Compound	Symmetry	Theory	Remark	Result	experimental value
Yb3LuCo8	P-4m2	HISS	doubtful: it includes the strain energy of another functional's geometry	ΔE_mix vs. Fd-3m YbCo2 and Fd-3m LuCo2 -17.69 meV per atom	-
zinc germanate	Cmmm	PBE0	-	cell volume per atom 10.4 Å^3/atom	Zn2GeO4 (R-3): volume = 13.41 Å³/atom (diffraction)